* Sc2Mn12GaGe11 (space group P-6m2): GGA-PBE magnetization M 0.89 μ_B/atom
* Zn5SeTe4 (space group Imm2): PET-OMat-S (machine-learned potential) E_form -0.51 eV/atom
* nickel (Ni), spins antiparallel between neighbouring (001) planes: WC (remark: doubtful) density of states within about 0.4 eV of the Fermi energy 2.107 states/eV per atom
* Si2GeO6 (space group C222), 10 GPa: DFT-LDA theoretical minimum direct energy gap 5.007 eV
* MnZn3 (space group Pm-3m): GGA-PBE (remark: not the ground state) elastic constant C12 73.11 GPa, elastic constant C44 68.56 GPa, highest spin magnetic moment among all atomic sites 2.917 Bohr magnetons, Poisson's ratio (Voigt–Reuss–Hill average) 0.282, polycrystalline longitudinal sound velocity 4.487 km s⁻¹, shear sound speed (polycrystalline) 2.473 km s⁻¹; vs lab value: MnZn3 (α): ordered moment 2.5 μB (for Mn, neutron diffraction)
* Fe3Sb (space group Pm-3m): r²SCAN magnetization M 2.01 μ_B/atom
* PtSSe (space group C2/m), (010) in-plane biaxial strain of +3%: optB88-vdW total energy per atom referenced to zero strain 11.70 meV atom⁻¹, mean in-plane normal stress in the tension-positive convention 2.926 GPa
* BST50 (BaSrTi2O6) (space group Pm), +2.4% biaxial strain parallel to (100), zero out-of-plane strain: rVV10 theoretical energy band gap 1.91 eV; vs lab value: Ba0.5Sr0.5TiO3 (alloy, Pm-3m): optical gap 3.96 eV (film)
* NbTaAl6 (space group C2/m), (001) in-plane biaxial strain of -1%: r2SCAN+rVV10 density of states within about 0.2 eV of the Fermi energy 0.119 states/eV per atom
* SbI3, sheet, +0.8% biaxial strain in its plane: PET-OMat-S (machine-learned potential) lowest Γ-point phonon frequency excluding acoustic modes (imaginary reported as negative) 27.31 cm-1
* TiPtSi2 (space group P21/m), +2.25% biaxial strain in the (001) plane: GGA-PBEsol longest Ti–X distance (X = first-shell neighbor) 2.992 Å, strain along the (001) plane normal -2.149 %
* VCoNiSi6 (space group I4mm): SevenNet-l3i5 (machine-learned potential) elastic constant C44 70.31 GPa, Poisson's ratio (Voigt–Reuss–Hill average) 0.397
* MgSnO2 (space group P4mm), in the CdSnO2 lattice: DFT-LDA theoretical minimum direct energy gap 1.550 eV
* SiSn (space group P3m1): GFN1-xTB (tight binding) average volume per atom 27.3 Å3/atom
* IrPtCu6 (space group P-6m2): MACE-MPA-0 (machine-learned potential) compression modulus 161 GPa
* beta-silicon nitride: GGA-PBE theoretical minimum direct energy gap 4.410 eV; vs lab value: Si3N4 (cubic spinel, Fd-3m): band gap 4.8 eV (powder, soft X-ray absorption and emission spectroscopy)
* Cd3CS (space group Pmmm): MACE-MPA-0 (machine-learned potential) (remark: doubtful: it relaxed to a cell whose proportions differ from the given one's by over 8%) average volume per atom 20.7 Å3/atom
* Pt2Ag2AlAs (space group P4mm), +1% biaxial strain parallel to (100), zero out-of-plane strain: GGA-PBEsol average distance from each atom to its closest neighbor 2.565 Å, shortest Pt–X distance (X in the first shell) 2.536 Å, longest Pt–X distance (X = first-shell neighbor) 3.073 Å
* B1 zinc oxide, +2% strain along the [110] axis, no transverse cell relaxation: PBE0@PBE theoretical minimum direct energy gap 4.184 eV; vs lab value: unstrained ZnO (P63mc): band gap 3.4 eV (0 K)
* V7FeO12 (space group Cm): PBE+U highest spin magnetic moment among all atomic sites 3.750 Bohr magnetons
* RuFe3Si4 (space group R3): PET-OMat-S (machine-learned potential) E_form -0.52 eV/atom
* MoSeTe (space group P-6m2): vdW-DF (remark: without LO-TO splitting) highest phonon wavenumber at q = 0 (without LO–TO splitting) 305 cm-1
* Mg3Al2O6 (space group R3m), (0001) in-plane biaxial strain of -1.6%: GGA-PBEsol (remark: doubtful) mh* (harmonic average over directions) 4.213 m_e
* LaLuAl2O6 (space group P2_1/c): r²SCAN average volume per atom 12.9 Å3/atom